WAs2Te2 in #156
functional: r2SCAN+rVV10
cell volume per atom: 26 Å3/atom

potassium metavanadate in #57
functional: r2SCAN+U
cell volume per atom: 16 Å3/atom
expt.: volume 15.87 Å³/atom (diffraction)

Be16BC7 in #160
functional: DFT (r2SCAN)
cell volume per atom: 7 Å3/atom

nickel bromate in #4
functional: r2SCAN+U
cell volume per atom: 14 Å3/atom

Bi2NaSb3O11 in #201
functional: DFT (r2SCAN)
cell volume per atom: 13 Å3/atom
expt.: volume 12.58 Å³/atom (293 K, diffraction)

CsCu3O2 in P-3m1
functional: r2SCAN+U
cell volume per atom: 21 Å3/atom
expt.: volume 21.65 Å³/atom (diffraction)

Ti2Al2GeO9 in #15
functional: HSEsol
cell volume per atom: 9 Å3/atom

CaAlO4B in #15
functional: DFT (r2SCAN)
cell volume per atom: 13 Å3/atom
expt.: CaAlO4B (Ccc2): volume 12.89 Å³/atom (diffraction)

OsRu2Re3B9 in #160
functional: DFT (r2SCAN)
cell volume per atom: 10 Å3/atom

RhBO3 in #167
functional: DFT (r2SCAN)
cell volume per atom: 9 Å3/atom

AlLiB4 in #191
functional: DFT (r2SCAN)
cell volume per atom: 9 Å3/atom

GaN in P6cc
functional: DFT (r2SCAN)
cell volume per atom: 14 Å3/atom
expt.: GaN (P63mc): volume 11.52 Å³/atom (diffraction)

BaK4Rb in #164
functional: revTPSS
cell volume per atom: 75 Å3/atom

SnGeO4 in #65
functional: hybrid DFT (HSE06)
cell volume per atom: 11 Å3/atom

beryllium tungstate in #141
functional: r2SCAN+U
cell volume per atom: 9 Å3/atom

Cs6GaO3 in Immm
functional: DFT (r2SCAN)
cell volume per atom: 63 Å3/atom

calcium orthostannate in #55
functional: r2SCAN+rVV10
cell volume per atom: 13 Å3/atom
expt.: volume 13.02 Å³/atom (diffraction)

Na2Li4GeSbS2 in I-4m2
functional: vdW-DF3-opt2
cell volume per atom: 19 Å3/atom

YGaB2O6 in #148
functional: DFT (r2SCAN)
cell volume per atom: 10 Å3/atom

Y3LiC in #221
functional: DFT (r2SCAN)
cell volume per atom: 25 Å3/atom

WB2S4 in #156
functional: r2SCAN+rVV10
cell volume per atom: 16 Å3/atom

Pr4Zn3Si5 in P-6m2
functional: DFT (r2SCAN)
cell volume per atom: 21 Å3/atom

AlSiCN in R3m
functional: hybrid DFT (HSE06)
cell volume per atom: 10 Å3/atom

In4LaCsI8 in #82
functional: r2SCAN+rVV10
cell volume per atom: 40 Å3/atom

TlAsO3 in P21/c
functional: DFT (r2SCAN)
cell volume per atom: 18 Å3/atom

Ca6Ta7N14 in R-3
functional: DFT (PBEsol)
cell volume per atom: 12 Å3/atom

Ba16GeO17 in #11
functional: r2SCAN+rVV10
cell volume per atom: 21 Å3/atom

Ni2TaAl in Fm-3m
functional: r2SCAN+rVV10
cell volume per atom: 13 Å3/atom

Sn9Ga4Ru8 in #15
functional: DFT (r2SCAN)
cell volume per atom: 18 Å3/atom

Ba3Si4H2 in #15
functional: DFT (r2SCAN)
cell volume per atom: 26 Å3/atom

wurtzite GeSi
functional: r2SCAN+rVV10
cell volume per atom: 21 Å3/atom

yttrium oxytelluride in #139
functional: DFT (r2SCAN)
cell volume per atom: 19 Å3/atom